r2SCAN+rVV10 run on AgAl3 (Pm-3m) finished: electronic density of states near the Fermi level (within about 0.2 eV) = 0.322 states/eV per atom, average band velocity magnitude at EF = 13.53 10⁵ m/s
LDA (VWN) run on TiVSi4 (Amm2), +1.2% biaxial strain in the (001) plane finished: electronic density of states near the Fermi level (within about 0.2 eV) = 0.526 states/eV per atom
r2SCAN run on Si2GeSn (R3m), -1.5% uniaxial strain along [11-20], other dimensions held finished: electronic density of states near the Fermi level (within about 0.2 eV) = 0.031 states/eV per atom, elastic strain energy = 2.447 meV/atom, longitudinal stress in uniaxial tension (+) or compression (−) = -2.151 GPa
r2SCAN run on Heusler Co2MnSi (Fm-3m) (remark: doubtful) finished: electronic density of states near the Fermi level (within about 0.2 eV) = 0.282 states/eV per atom, spin polarisation in the vicinity of the Fermi level = 99.23 %
PBEsol run on La2MnTiO6 (Fm-3m) finished: electronic density of states near the Fermi level (within about 0.2 eV) = 0.294 states/eV per atom, spin polarisation in the vicinity of the Fermi level = -95.84 %, maximum spin magnetic moment on a single atom = 1.161 μ_B
rev-vdW-DF2 run on Ti3Ni2Al4 (C222), on the lattice of W3Ni2Al4 finished: electronic density of states near the Fermi level (within about 0.2 eV) = 0.982 states/eV per atom
PBE run on Pt2ZnCoO4 (P2/m), -1% biaxial strain in the (100) plane finished: electronic density of states near the Fermi level (within about 0.2 eV) = 0.604 states/eV per atom, elastic strain energy = 2.812 meV/atom, average in-plane stress (σxx + σyy)/2 (tensile > 0) = -3.951 GPa
TPSS run on L12 Fe3Pt (Pm-3m), +2% uniaxial strain along [001] finished: electronic density of states near the Fermi level (within about 0.2 eV) = 1.044 states/eV per atom, spin polarisation in the vicinity of the Fermi level = -54.15 %, maximum spin magnetic moment on a single atom = 2.658 μ_B; vs experimental value: unstrained Fe3Pt (Pm-3m): ordered moment 2.7 μB (for Fe)
PBE run on AgCu3InBi (P-6m2) finished: electronic density of states near the Fermi level (within about 0.2 eV) = 0.333 states/eV per atom
WC run on Ta4AlGeC2 (P-6m2) finished: electronic density of states near the Fermi level (within about 0.2 eV) = 0.346 states/eV per atom
r2SCAN run on Ba2InAsO6 (P4/mmm) finished: electronic density of states near the Fermi level (within about 0.2 eV) = 0.022 states/eV per atom
MS2 run on gallium(II) selenide (P63/mmc), +3% biaxial strain in the (11-20) plane, other dimensions held finished: electronic density of states near the Fermi level (within about 0.2 eV) = 0.313 states/eV per atom
PBE run on PbHg4Se5 (I4/mmm), at 3 GPa finished: electronic density of states near the Fermi level (within about 0.2 eV) = 0.407 states/eV per atom
PBEsol run on SnWO3, two-dimensional structure finished: electronic density of states near the Fermi level (within about 0.2 eV) = 0.553 states/eV per atom
PBE+D3(BJ) run on B4N3Sb (Pmm2) finished: electronic density of states near the Fermi level (within about 0.2 eV) = 0.290 states/eV per atom
PBE run on B2 CoGa (Pm-3m), -1.6% uniaxial strain along [111] finished: electronic density of states near the Fermi level (within about 0.2 eV) = 0.617 states/eV per atom, average band velocity magnitude at EF = 2.541 10⁵ m/s, elastic strain energy = 2.871 meV/atom, longitudinal stress in uniaxial tension (+) or compression (−) = -4.743 GPa